* LaPd<sub>4</sub>Al<sub>3</sub> [C2/m, No. 12], -2% (0001) biaxial strain: PET-OMat-S (machine-learned potential) volume 18 Å^3/atom
* epsilon-TiO: mBEEF volume 10 Å^3/atom [experimental value: TiO (Fm-3m): volume = 9.11 Å³/atom (diffraction)]
* SbInF<sub>6</sub> [R-3, No. 148], -2.25% (0001) biaxial strain: DFT (r2SCAN) calculated E<sub>g</sub> (direct) 3.933 eV
* Sc<sub>6</sub>As<sub>3</sub>Sb<sub>2</sub>Bi [C2/m, No. 12]: DFT (PBEsol) volume 22 Å^3/atom